Compound & Symmetry & System & expt. & Theory & Remark & Result \\
\hline
monoclinic PdPtTe2S2 & Pm & biaxially strained by -0.8% in the (001) plane & - & r2SCAN+D3(BJ) & - & volume per atom 21.1 Å3/atom \\
PbSnO2Se & I4mm & - & - & SevenNet-l3i5 (machine-learned potential) & doubtful: it relaxed to a cell whose proportions differ from the given one's by over 8% & formation energy -0.91 eV atom⁻¹ \\
rhombohedral Sc2InHf2N5 (scandium indium hafnium nitride) & R-3m & -1% uniaxial strain parallel to [11-20] & - & GGA-PBE & - & elastic strain energy 1.363 meV per atom; uniaxial stress σ (positive in tension) -3.223 GPa \\
cubic Ga4PN3 & P-43m & - & - & PET-OMAD-S (machine-learned potential) & - & B_0 141 GPa \\
tetragonal calcium peroxide & - & - & - & MACE-MPA-0 (machine-learned potential) & without LO-TO splitting & top zone-centre optical mode 827 cm⁻¹ \\
hcp lead & - & - & volume = 29.31 Å³/atom (diffraction) & r²SCAN & - & volume per atom 31.0 Å3/atom \\
romarchite (tin monoxide) & - & biaxially strained by -0.75% in the (001) plane & unstrained SnO (P4/nmm): volume = 17.46 Å³/atom (diffraction) & PBE+D3(BJ) & - & volume per atom 17.3 Å3/atom \\
rhombohedral Li3Zr2Ir3B (lithium zirconium iridium boride) & R3m & - & - & DFT-LDA & doubtful: it includes the strain energy of another functional's geometry & formation energy -0.41 eV atom⁻¹ \\
GaAlSb2 & P3m1 & - & - & DFT-LDA & - & calculated band gap 0.24 eV \\
trigonal Cd2AsCl & P3m1 & biaxially strained by -2.4% in the (0001) plane & - & CHGNet 0.3.0 (machine-learned potential) & - & lowest optical phonon frequency at Γ (imaginary shown as negative) 18.47 cm⁻¹ \\
tetragonal Zr-Ta-Cu compound ZrTaCu2 & P4mm & - & - & EAM (force field) & without LO-TO splitting & top zone-centre optical mode 246 cm⁻¹ \\
rhombohedral Sr2SeSO2 & R3m & - & - & SevenNet-l3i5 (machine-learned potential) & - & Voigt–Reuss–Hill shear modulus 18.99 GPa; VRH Young's modulus 49.16 GPa; elastic constant C11 70.31 GPa; elastic constant C12 31.75 GPa; elastic constant C13 22.80 GPa; elastic constant C33 64.52 GPa \\
cubic Na-Mg-Sc compound NaMg4Sc & F-43m & - & - & GGA-PBEsol & - & formation energy 0.13 eV atom⁻¹ \\
monoclinic PdNiSi2 (palladium nickel silicide) & P2_1/m & - & - & GGA-PBEsol & - & volume per atom 13.3 Å3/atom \\
B2 NiMn & Pm-3m & - & - & GGA-PBEsol & - & net magnetization 2.15 μ_B/atom \\
trigonal GaAlAs2 (gallium aluminum arsenide) & P3m1 & - & - & GGA-PBE & - & B_0 64 GPa \\
monoclinic Cr3FeAs4 (chromium iron arsenide) & P2/m & - & - & PET-OMat-S (machine-learned potential) & - & Voigt–Reuss–Hill shear modulus 42.16 GPa; VRH Young's modulus 110.6 GPa \\
trigonal Sc2InN3 (scandium indium nitride) & P-3m1 & - & - & HSE & - & calculated minimum direct energy gap 3.372 eV \\
SnPt2Se6 (tin platinum selenide) & - & isolated sheet & - & GGA-PBE & - & E_vac − E_VBM 5.48 eV \\
tetragonal tungsten trioxide & P4/nmm & biaxially strained by -1.6% in the (001) plane & unstrained WO3 (P21/c): smallest direct gap = 3.5 eV (direct optical gap, photoelectrochemical) & DFT-LDA & - & calculated minimum direct energy gap 0.552 eV \\
monoclinic Ge3Sn3N8 & Pm & - & - & GGA-PBEsol & - & average Sn-site bond length (4 nearest neighbors) 2.023 angstrom \\
zinc-blende mercury telluride & - & - & a = 6.462 Å (zincblende, 298 K), density = 8.04 g/cm³ (coloradoite) & r²SCAN & - & lattice parameter a 6.578 angstrom; ρ 7.658 g/cm³; mean distance to the closest neighbouring atom 2.848 angstrom \\
SnSi2Ge3 & Imm2 & -1.2% biaxial strain in the (001) plane & - & GFN1-xTB (tight binding) & - & volume per atom 24.2 Å3/atom \\
monoclinic Ni2Pd2GeSi3 & Pm & +3% (001) biaxial strain, out-of-plane dimension fixed & - & GGA-PBEsol & - & mean density of states in a window of roughly ±0.2 eV centred on E_F 0.299 states/eV per atom; elastic strain energy 25.91 meV per atom; average in-plane normal stress (+ tensile, − compressive) 9.611 GPa \\
tetragonal Hf2ZrTiO8 (hafnium zirconium titanium oxide) & I-42m & -2% uniaxial strain parallel to [110] & - & GGA-PBEsol & - & volume per atom 10.7 Å3/atom \\
beta-GaS & P63/mmc & started as P63/mmc & smallest direct gap = 2.8 eV (298 K, approximate one-photon absorption edge) & DFT-LDA & - & calculated minimum direct energy gap 1.600 eV \\
tetragonal hafnium titanate (HfTiO4) & P-42_1m & - & - & GLLB-SC & - & calculated minimum direct energy gap 4.467 eV \\
rhombohedral ScGaN2 (scandium gallium nitride) & R3m & using the InGaN2 cell parameters & - & GGA-PBEsol & - & calculated minimum direct energy gap 1.873 eV \\
trigonal MnVSb2 (manganese vanadium antimonide) & P-3m1 & - & - & r²SCAN & - & mean density of states in a window of roughly ±0.2 eV centred on E_F 0.636 states/eV per atom; ⟨v_F⟩ 3.597 10⁵ m/s; spin polarization near the Fermi level 39.22 %; largest atomic spin magnetic moment 3.594 μB \\
trigonal AlGa2P2As & P3m1 & - & - & HSE06@PBE & - & calculated minimum direct energy gap 2.312 eV \\
Nb4S3O5 & - & isolated sheet & - & GGA-PBEsol & - & lowest optical phonon frequency at Γ (imaginary shown as negative) 66.89 cm⁻¹ \\
magnesium aluminate spinel & Fd-3m & biaxially strained by -1.5% in the (001) plane & unstrained MgAl2O4 (Fd-3m): electronic permittivity = 2.95 (square of refractive index, labelled sodium D line), refractive index = 1.72 (mean index) & GGA-PBEsol & - & lowest optical phonon frequency at Γ (imaginary shown as negative) 250.3 cm⁻¹; relative permittivity ε_r (electronic contribution, averaged over directions) 3.074; n_∞ (orientational average) 1.753; birefringence Δn (n_e − n_o) 0.006 \\